Heusler Ru2TiSn by HSE06+D3 → formation energy per atom -0.95 eV/atom
hexagonal Ta4AlC3 in P6_3/mmc by B3LYP → formation energy per atom -0.63 eV/atom
orthorhombic V2C by r²SCAN+D4 → formation energy per atom -0.58 eV/atom; vs observed: V2C (phase not stated): formation enthalpy = -147.28 kJ/mol (298 K)
α-Cd3P2 in P4_2/nmc by B3LYP → formation energy per atom -0.17 eV/atom; vs observed: formation enthalpy = -113 kJ/mol (298 K)
B20 MnSi in P2_13 by PBEsol → formation energy per atom -0.53 eV/atom; vs observed: formation enthalpy = -60.7 kJ/mol (298 K)
L21 Co2MnSn by revPBE → formation energy per atom -0.09 eV/atom; vs observed: formation enthalpy = -62.41 kJ/mol (powder, 298 K, high-temperature direct synthesis calorimetry)
foordite SnNb2O6 by vdW-DF3-opt2 → formation energy per atom -2.58 eV/atom
monoclinic Li2MoO3(TeO3) in P2_1/c by PBE0 → formation energy per atom -1.80 eV/atom
orthorhombic LaInO3 in Pnma by r2SCAN → formation energy per atom -2.78 eV/atom
L12 Pd3Pb by vdW-DF-cx → formation energy per atom -0.30 eV/atom; vs observed: formation enthalpy = -118.4 kJ/mol (high-temperature direct synthesis calorimetry)
gamma-CuI by r²SCAN-L → formation energy per atom -0.15 eV/atom; vs observed: formation enthalpy = -67.8 kJ/mol (298.15 K)
GdSi in Pnma by vdW-DF-cx → formation energy per atom -0.86 eV/atom